TaFeO4 (space group F222)
functional: r²SCAN+rVV10
largest spin moment on one atom: 3.946 μB
expt.: TaFeO4 (P42/mnm): ordered moment = 2.96 μB (for Fe, 77 K)

PbCoRuO6 (space group P312)
functional: HSEsol
largest spin moment on one atom: 1.739 μB

TbNaO2 (space group I41/amd), (001)-plane biaxial strain: -0.5%
functional: DFT-HSE06
largest spin moment on one atom: 5.882 μB

Co3TaS4 (space group P-43m)
functional: DFT-HSE06
remark: not the ground state
largest spin moment on one atom: 2.024 μB

VCa2O3 (space group Immm), -0.8% [010] uniaxial strain
functional: vdW-DF-cx
largest spin moment on one atom: 2.478 μB

CuSiO3 (space group Pmma), (001)-plane biaxial strain: -0.5%
functional: RS-DDH
remark: not the ground state
largest spin moment on one atom: 0.779 μB

Mn2CaNAs (space group Cmcm)
functional: DFT-HSE06
remark: not the ground state
largest spin moment on one atom: 3.272 μB

NbVO4 (space group Cmm2)
functional: DFT-r2SCAN
largest spin moment on one atom: 1.563 μB

stannite InMn2CuSe4, (001)-plane biaxial strain: -2.25%
functional: DFT (LDA)
largest spin moment on one atom: 4.527 μB

HgMgNi4Fe2N2 (space group I4/mmm)
functional: DFT-HSE06
largest spin moment on one atom: 2.993 μB

MnS (space group Cmc21)
functional: optB88-vdW+U+SOC
largest spin moment on one atom: 4.374 μB
largest orbital moment on one atom, in size: 0.004 μB
expt.: MnS (α, Fm-3m): ordered moment = 5 μB (for Mn, 4.2 K)

MoNa2Br6 (space group R-3), -4.5% [11-20] uniaxial strain
functional: HISS
largest spin moment on one atom: 1.690 μB

NbCrSr2O6 (space group C2/m), +3% [010] uniaxial strain
functional: DFT-HSE06
remark: not the ground state
largest spin moment on one atom: 2.553 μB
energy relative to the unstrained cell: 8.879 meV/atom
uniaxial stress, positive in tension: 7.771 GPa

CuGeF6 (space group P-1)
functional: r²SCAN-L
largest spin moment on one atom: 0.779 μB

CrSiTe3 (space group R-3)
functional: DFT-r2SCAN
largest spin moment on one atom: 3.313 μB
expt.: ordered moment = 2.8 μB (rhombohedral van der Waals layered, single crystal, for Cr, 2 K, isothermal magnetization)

GeCu2O4 (space group Fddd), (110)-plane biaxial strain: -1%
functional: DFT (LDA)
largest spin moment on one atom: 0.000 μB
expt.: unstrained GeCu2O4 (I41/amd): ordered moment = 0.89 μB (for Cu, 2 K, neutron powder diffraction)

FeNaO6Br (space group P312), keeping the NaFeO6I lattice
functional: SCAN
largest spin moment on one atom: 1.723 μB

NdCsS2 (space group P63/mmc), P = 1 GPa
functional: PBEsol+SOC
largest spin moment on one atom: 2.861 μB
largest orbital moment on one atom, in size: 1.940 μB

Ni2GeO4 (space group Fd-3m)
functional: PBEsol+SOC
largest spin moment on one atom: 1.542 μB
largest orbital moment on one atom, in size: 0.143 μB
expt.: ordered moment = 2.2 μB (cubic, for Ni, 4.2 K)

Mg3Mn3Se4Te2 (space group P3m1), +1% biaxial strain in the (0001) plane
functional: DFT-PBEsol
remark: not the ground state
largest spin moment on one atom: 4.366 μB
energy relative to the unstrained cell: 1.162 meV/atom
mean in-plane stress, positive in tension: 0.685 GPa

SrTiF5 (space group C2/c), at 6 GPa
functional: DFT-r2SCAN
largest spin moment on one atom: 0.742 μB

CeLi2CsCl6 (space group R-3)
functional: r²SCAN+SOC
largest spin moment on one atom: 0.988 μB
largest orbital moment on one atom, in size: 0.192 μB

RuLaBa2O6 (space group P-1)
functional: WC
remark: not the ground state
largest spin moment on one atom: 1.888 μB
expt.: ordered moment = 1.96 μB (powder, for Ru, neutron diffraction)

SnMnSr2O6 (space group I4/m), (001)-plane biaxial strain: -1.2%
functional: r²SCAN+rVV10
largest spin moment on one atom: 2.595 μB
energy relative to the unstrained cell: 3.624 meV/atom
mean in-plane stress, positive in tension: -4.107 GPa